DFT results

formula & space group & theory & remark & result \\
\hline
Ta$_{2}$N$_{3}$ & P6$_{3}$/mmc, no. 194 & r2SCAN & the magnetic order is undecided & magnetic moment per atom 0.1 μB per atom \\
Sr24As28Te27 & Pm & r2SCAN+rVV10 & - & volume per atom 32 Å³ per atom \\
RbNa$_{2}$BiTe$_{3}$ & P2$_{1}$3, no. 198 & r2SCAN+rVV10 & - & bulk modulus K 17 GPa \\
vaterite-type YBO$_{3}$ & C2/c, no. 15 & PBEsol ΔSCF, scaled to measurement & - & lowest Ce³⁺ 4f–5d absorption energy 3.48 eV; Ce³⁺ 5d → 4f emission band position 3.34 eV \\